Within DFT (PBE), Cd substituting for Al (site 2 of 2) in InGa2Al5N8 (space group P-42m) (1 in 10) is found to have a computed widest DOS gap near the Fermi level E_F of 1.843 eV and a computed HOMO-LUMO gap of 0.000 eV. Within r²SCAN+rVV10, monoclinic CoCl2 (space group C2/m, no. 12) is found to have a computed widest DOS gap near the Fermi level E_F of 1.486 eV and a computed HOMO-LUMO gap of 1.486 eV. In experiments on CoCl2 (R-3m), the optical gap is 3.35 eV (single crystal, charge-transfer absorption edge). Within HSE06@PBE, Lu substituting for Y (LuY) in cubic Na3CaYSe4 (space group P-43m, no. 215) (1 in 4) is found to have a computed widest DOS gap near the Fermi level E_F of 3.370 eV and a computed HOMO-LUMO gap of 3.370 eV. A neutral Al-on-Ga antisite defect (AlGa) in rhombohedral GaAlO3 (space group R3c, no. 161) (40-atom cell) was studied in revTPSS, where its computed widest DOS gap near the Fermi level E_F equals 4.119 eV and its computed HOMO-LUMO gap equals 4.119 eV. Experiment gives GaAlO3 (alloy, R-3c) a band gap of 6.45 eV (film, XPS energy-loss onset). Within B3LYP+D3(BJ)-ATM, N substituting for O (NO) (site 3 of 3) in orthorhombic Ta2O5 (space group Cmmm, no. 65) (under +0.8% of biaxial strain in the (001) plane, 20% N) is found to have a computed widest DOS gap near the Fermi level E_F of 1.036 eV and a computed HOMO-LUMO gap of 0.000 eV. As measured, undoped Ta2O5 (phase not stated) has a band gap of 4.0 eV. rhombohedral PbCdSeTe (space group R3m, no. 160) (under -0.5% of biaxial strain in the (0001) plane) was studied in PBE0@PBE, where its computed widest DOS gap near the Fermi level E_F equals 1.062 eV and its computed HOMO-LUMO gap equals 1.062 eV. Cl substituting for S (ClS) in orthorhombic Li2S (space group Immm, no. 71) (under +3.6% of biaxial strain in the (110) plane, 1 in 16) was studied in DFT (PBEsol), where its computed widest DOS gap near the Fermi level E_F equals 2.937 eV and its computed HOMO-LUMO gap equals 0.000 eV. Mg substituting for In (MgIn) (site 2 of 2) in trigonal In2GaP3 (space group P3m1, no. 156) (1 in 8) was studied in BLYP+D3, where its computed widest DOS gap near the Fermi level E_F equals 0.517 eV and its computed HOMO-LUMO gap equals 0.000 eV. Within HSE06@PBE, a neutral O vacancy (site 6 of 6) in HfZr3O8 (space group Pmm2) (24-atom cell) is found to have a computed widest DOS gap near the Fermi level E_F of 3.449 eV and a computed HOMO-LUMO gap of 1.837 eV. Within r²SCANh, Cl substituting for Br (ClBr) in wurtzite AgBr (space group P63mc, no. 186) (1 in 24) is found to have a computed widest DOS gap near the Fermi level E_F of 2.290 eV and a computed HOMO-LUMO gap of 2.290 eV. As measured, undoped AgBr (Fm-3m) has a band gap of 2.5 eV (powder, UV-vis diffuse reflectance). Ag substituting for Zn (AgZn) in rhombohedral ScZnAlO4 (space group R3m, no. 160) (1 in 4) was studied in DFT (PBE), where its computed widest DOS gap near the Fermi level E_F equals 2.049 eV and its computed HOMO-LUMO gap equals 0.122 eV. B substituting for C (BC) in dolomite CaMgC2O6 (1 in 8) was studied in r2SCAN meta-GGA, where its computed widest DOS gap near the Fermi level E_F equals 5.352 eV and its computed HOMO-LUMO gap equals 0.388 eV. Within HSE06 hybrid DFT, Fe substituting for Zn (FeZn) (site 1 of 3) in rhombohedral Zn3TeO6 (space group R3, no. 146) (16.7% Fe) (remark: doubtful: the moment doesn't fit the electron count, so bands are partly filled on this k-mesh) is found to have a computed widest DOS gap near the Fermi level E_F of 2.172 eV, a computed HOMO-LUMO gap of 0.000 eV, a total spin magnetic moment of the cell of 4.209 μB and a maximum spin magnetic moment on a single atom of 3.823 μB. C substituting for N (CN) (site 8 of 8) in monoclinic SnGeSiN4 (space group Pm, no. 6) (6.25% C) was studied in HSE06@PBE, where its computed widest DOS gap near the Fermi level E_F equals 2.220 eV, its computed HOMO-LUMO gap equals 2.220 eV, its total spin magnetic moment of the cell equals 1 μB and its maximum spin magnetic moment on a single atom equals 0.239 μB. Within HSEsol, a neutral As vacancy (3-fold site) in a sheet of As2Se3 (30-atom cell) is found to have a computed widest DOS gap near the Fermi level E_F of 0.926 eV, a computed HOMO-LUMO gap of 0.000 eV, a total spin magnetic moment of the cell of 1 μB and a maximum spin magnetic moment on a single atom of 0.128 μB. orthorhombic Al8As7Bi (space group Pmm2, no. 25) was studied in HSE06@PBE, where its computed widest DOS gap near the Fermi level E_F equals 1.152 eV and its computed HOMO-LUMO gap equals 1.152 eV. Within HSE06 hybrid DFT, monoclinic PdPt3S3Te (space group Pm, no. 6) is found to have a computed widest DOS gap near the Fermi level E_F of 0.765 eV and a computed HOMO-LUMO gap of 0.765 eV. Within r2SCAN meta-GGA, a neutral Na vacancy (VNa) in Na2SO4-V (42-atom cell) is found to have a computed widest DOS gap near the Fermi level E_F of 6.018 eV and a computed HOMO-LUMO gap of 0.000 eV. A neutral Ti-on-Zr antisite defect (TiZr) in tetragonal HfTiZr2O8 (space group I-42m, no. 121) (24-atom cell) was studied in RPBE, where its computed widest DOS gap near the Fermi level E_F equals 3.173 eV and its computed HOMO-LUMO gap equals 3.173 eV. trigonal Cs2CoNiCl6 (space group P-3m1, no. 164) was studied in HSE06 hybrid DFT, where its computed widest DOS gap near the Fermi level E_F equals 4.170 eV, its computed HOMO-LUMO gap equals 4.170 eV and its maximum spin magnetic moment on a single atom equals 2.678 μB. A neutral Pt vacancy in TiPtSi (space group I-4m2) (under -0.8% of biaxial strain in the (001) plane (on the ordered crystal's own axes), 24-atom cell) was studied in HSE06 hybrid DFT, where its computed widest DOS gap near the Fermi level E_F equals 0.881 eV and its computed HOMO-LUMO gap equals 0.881 eV. Within HSE06@PBE, C substituting for Ge (CGe) (site 2 of 2) in monoclinic Ge3Si7 (space group Cm, no. 8) (1 in 9) is found to have a computed widest DOS gap near the Fermi level E_F of 1.095 eV and a computed HOMO-LUMO gap of 1.095 eV. Measurements on Si0.7Ge0.3 (alloy, amorphous) find an optical gap of 1.55 eV (film, hydrogenated (a-Si1-xGex:H), glow discharge). GeSi2O6 (space group C2) was studied in DFT-LDA, where its computed widest DOS gap near the Fermi level E_F equals 4.581 eV and its computed HOMO-LUMO gap equals 4.581 eV. 4H-SiC (under -0.75% of biaxial strain in the (0001) plane) was studied in r2SCAN meta-GGA, where its computed widest DOS gap near the Fermi level E_F equals 2.531 eV and its computed HOMO-LUMO gap equals 2.531 eV. In experiments on unstrained SiC (4H polytype, P63mc), the band gap is 3.26 eV. Within DFT (PBEsol), rhombohedral LaSc2RuO6 (space group R3, no. 146) is found to have a computed widest DOS gap near the Fermi level E_F of 1.510 eV and a computed HOMO-LUMO gap of 0.000 eV. Within DFT (PBE), Te substituting for S (TeS) in tetragonal Zn2SSe (space group P-4m2, no. 115) (1 in 8) is found to have a computed widest DOS gap near the Fermi level E_F of 1.356 eV and a computed HOMO-LUMO gap of 1.356 eV. Hf substituting for Ti in TiSiO4 (space group C2) (1 in 6) was studied in optB88-vdW, where its computed widest DOS gap near the Fermi level E_F equals 3.857 eV and its computed HOMO-LUMO gap equals 3.857 eV. Within MS2, tetragonal scheelite BiVO4 is found to have a computed widest DOS gap near the Fermi level E_F of 2.251 eV and a computed HOMO-LUMO gap of 2.251 eV. Within DFT-LDA, a neutral Si-on-Ge antisite defect (SiGe) in orthorhombic SiGeO4 (space group Pnc2, no. 30) (24-atom cell) is found to have a computed widest DOS gap near the Fermi level E_F of 3.424 eV and a computed HOMO-LUMO gap of 3.424 eV. Li substituting for Mg (LiMg) in rhombohedral MgZnO2 (space group R3m, no. 160) (under +0.8% of biaxial strain in the (0001) plane ({111} on the underlying cubic axes), 25% Li) was studied in DFT-LDA (remark: doubtful: the moment doesn't fit the electron count, so bands are partly filled on this k-mesh), where its computed widest DOS gap near the Fermi level E_F equals 1.743 eV and its computed HOMO-LUMO gap equals 0.000 eV. Experimentally, Mg0.5Zn0.5O (alloy) has a band gap of 4.5 eV (film, metastable solid solution). Within r2SCAN meta-GGA, orthorhombic LaScAl2O6 (space group Imm2, no. 44) is found to have a computed widest DOS gap near the Fermi level E_F of 4.164 eV and a computed HOMO-LUMO gap of 4.164 eV. Within PBE+D3(BJ), Ga2TeSe (space group R3m) (under -1% of biaxial strain in the (0001) plane (on the ordered crystal's own axes)) is found to have a computed widest DOS gap near the Fermi level E_F of 0.461 eV and a computed HOMO-LUMO gap of 0.461 eV. Experimentally, GaTe0.5Se0.5 (alloy, monoclinic, C2/m) has a band gap of 1.8 eV (nanostructure, photoluminescence).